rhombohedral KBe₂BO₃F₂ [#167] | r²SCAN | shear elastic modulus: 40.8 GPa | Young's modulus: 97.6 GPa | Poisson's coefficient ν: 0.20 | calculated density: 2.44 g/cm³ | modulus of hydrostatic compression: 27.9 GPa | universal anisotropy factor AU: 6.3 [measured: bulk modulus 31 GPa (synchrotron powder XRD to 10.2 GPa); KBe2BO3F2 (R32): density 2.41 g/cm³ (single crystal)]
orthorhombic RhNiNb [#38] | r²SCAN | shear elastic modulus: 67.2 GPa | Young's modulus: 184 GPa | Poisson's coefficient ν: 0.37 | calculated density: 10 g/cm³ | modulus of hydrostatic compression: 228 GPa | universal anisotropy factor AU: 2.0
tetragonal CuLaGeF [#129] | r²SCAN | shear elastic modulus: 49.1 GPa | Young's modulus: 126 GPa | Poisson's coefficient ν: 0.28 | calculated density: 6.91 g/cm³ | modulus of hydrostatic compression: 97.0 GPa | universal anisotropy factor AU: 0.46
orthorhombic Pd₅RhTi₆ [#71] | r²SCAN | shear elastic modulus: 63.3 GPa | Young's modulus: 169 GPa | Poisson's coefficient ν: 0.34 | calculated density: 8.33 g/cm³ | modulus of hydrostatic compression: 170 GPa | universal anisotropy factor AU: 1.1
La2Zn3Ge6 [Cmcm] | r²SCAN | shear elastic modulus: 51.2 GPa | Young's modulus: 126 GPa | Poisson's coefficient ν: 0.23 | calculated density: 6.73 g/cm³ | modulus of hydrostatic compression: 78.0 GPa | universal anisotropy factor AU: 0.08
Ba2Cu2US5 [C2/m] | r²SCAN | shear elastic modulus: 31.0 GPa | Young's modulus: 78.3 GPa | Poisson's coefficient ν: 0.26 | calculated density: 5.66 g/cm³ | modulus of hydrostatic compression: 55.1 GPa | universal anisotropy factor AU: 0.44
triclinic (C₂H₆OS)(CH₂Cl₂) [#2] | r2SCAN+rVV10 | shear elastic modulus: 5.3 GPa | Young's modulus: 13.6 GPa | Poisson's coefficient ν: 0.27 | calculated density: 1.58 g/cm³ | modulus of hydrostatic compression: 9.7 GPa | universal anisotropy factor AU: 2.0
monoclinic Ga₂Ni₄Y₂Sr [#12] | r²SCAN | shear elastic modulus: 34.4 GPa | Young's modulus: 91.5 GPa | Poisson's coefficient ν: 0.33 | calculated density: 6.36 g/cm³ | modulus of hydrostatic compression: 87.5 GPa | universal anisotropy factor AU: 1.0
double perovskite AgKCs₂F₆ | r²SCAN | shear elastic modulus: 17.6 GPa | Young's modulus: 45.7 GPa | Poisson's coefficient ν: 0.29 | calculated density: 4.48 g/cm³ | modulus of hydrostatic compression: 37.1 GPa | universal anisotropy factor AU: 1.1
monoclinic LiP [#14] | r²SCAN | shear elastic modulus: 28.8 GPa | Young's modulus: 70.4 GPa | Poisson's coefficient ν: 0.22 | calculated density: 2.01 g/cm³ | modulus of hydrostatic compression: 42.3 GPa | universal anisotropy factor AU: 0.13 [measured: density 2.022 g/cm³ (LiAs type, single crystal, X-ray density, X-ray diffraction)]
BaCo2GeP [I4mm] | r²SCAN | shear elastic modulus: 54.3 GPa | Young's modulus: 135 GPa | Poisson's coefficient ν: 0.24 | calculated density: 6.41 g/cm³ | modulus of hydrostatic compression: 85.1 GPa | universal anisotropy factor AU: 0.38
Ag2CdSiTe4 [I-42m] | r2SCAN+rVV10 | shear elastic modulus: 13.9 GPa | Young's modulus: 38.0 GPa | Poisson's coefficient ν: 0.37 | calculated density: 5.81 g/cm³ | modulus of hydrostatic compression: 47.8 GPa | universal anisotropy factor AU: 0.74